compound, space group, case, theory, remark, result, expt.
Ti3HfN2, "Amm2, No. 38", "ε_[010] = +1%, uniaxial", DFT-PBEsol, -, "density of states within about 0.2 eV of the Fermi level 0.476 states/eV per atom; energy relative to the unstrained cell 1.291 meV/atom; uniaxial stress, positive in tension 3.453 GPa", -
Sn3Ag2, "P-3m1, No. 164", -, DFT-PBE, -, theoretical band gap 0.00 eV, -
Ge2SiC, "P-4m2, No. 115", +2% (100) biaxial strain, DFT-PBEsol, -, volume 16.9 Å³/atom, -
CdZnSe2, P3m1, "-3% uniaxial strain along [1-100], other dimensions held", DFT-PBEsol, -, theoretical smallest direct gap 0.611 eV, "unstrained CdZnSe2 (alloy, F-43m): band gap = 2.1 eV (experimental value quoted from Adachi's 2009 compilation)"
high-temperature Ru2Ge3, -, +1.5% (001) biaxial strain, PW91, doubtful: the gap is so narrow that the bands may be inverted, hole mass (harmonic mean over directions) 0.310 m_e, -
SnZnS2, R3m, -, rev-vdW-DF2, -, theoretical band gap 0.99 eV, -
Zn3MgS4, "P3m1, No. 156", +1% (0001) biaxial strain, MACE-MPA-0+D3(BJ) (machine-learned potential), -, lowest optical phonon at the zone centre (negative if imaginary) 50.23 cm⁻¹, -
C, Ia-3, -, rev-vdW-DF2, -, volume 5.6 Å³/atom, "C (Fd-3m): volume = 5.67 Å³/atom (293 K, diffraction)"
Li4SiGeO6, Cm, +1.2% uniaxial strain along [001], HSE06@PBE, -, theoretical band gap 6.07 eV, -
CrCs2S2, "Ibam, No. 72", -, DFT-PBEsol, -, magnetic moment 0.80 μB/atom, -
Co3Mg2O5, "I-4m2, No. 119", under an applied pressure of 12 GPa, DFT-PBE, -, lattice constant a 3.249 Å; lattice constant c 20.70 Å; density 4.643 g/cm³; mean distance to the nearest neighbour 1.921 Å; mean distance from the Co site to its 4 nearest neighbours 1.920 Å, -
InGaO3, Cm, +1.5% uniaxial strain along [010], PBE0@PBE, -, theoretical band gap 3.75 eV, "unstrained InGaO3 (β-Ga2O3 type, C2/m): band gap = 3.3 eV (approximate)"
GaAl3O6, "R3, No. 146", -, DFT-PBEsol, -, volume 8.9 Å³/atom, -
B2 CoZr, "Pm-3m, No. 221", -, CHGNet 0.3.0 (machine-learned potential), -, volume 16.3 Å³/atom, volume = 16.29 Å³/atom (diffraction)
AlSc2N3, "Immm, No. 71", -, DFT-PBE, doubtful: it includes the strain energy of another functional's geometry, energy relative to the C2/m order with 44% unlike pairs 16.13 meV/atom, -
Ba2SeS, "P4/mmm, No. 123", -, DFT-PBEsol, -, lattice constant a 4.569 Å; lattice constant c 6.462 Å; density 4.748 g/cm³; mean distance to the nearest neighbour 3.231 Å; shortest distance from S to its first shell of neighbours 3.231 Å; longest distance from S to its first shell of neighbours 3.231 Å, -
CsCl-type FeCo, -, under an applied pressure of 1.5 GPa, DFT-PBEsol, without LO-TO splitting, highest zone-center phonon 260 cm-1, -
GePb3C3Sn, "Pm, No. 6", +2% (100) biaxial strain, DFT-PBEsol, -, "density of states within about 0.2 eV of the Fermi level 0.190 states/eV per atom; energy relative to the unstrained cell 7.654 meV/atom; mean in-plane stress, positive in tension 2.966 GPa", -
InBa2NbO6, P4/mmm, at 1.5 GPa, DFT-PBEsol, -, volume 14.1 Å³/atom, -
MoWNb, "P3m1, No. 156", -, DFT-r2SCAN, -, density of states within about 0.2 eV of the Fermi level 0.463 states/eV per atom; mean Fermi velocity 8.023 10⁵ m/s, -
Nb2TeSe, "P3m1, No. 156", -, DFT (LDA), doubtful: it includes the strain energy of another functional's geometry, formation energy -0.21 eV/atom, -
ZnPbS2, "P-6m2, No. 187", -, vdW-DF-C09, doubtful: the gap is so narrow that the bands may be inverted, electron effective mass 0.20 m_e, -
SnNiAu2, "F-43m, No. 216", -, MACE-MPA-0 (machine-learned potential), -, volume 17.3 Å³/atom, -
ZrHfCo4Si4, "Cmmm, No. 65", -, DFT-PBEsol, -, longest distance from Hf to its first shell of neighbours 3.019 Å, -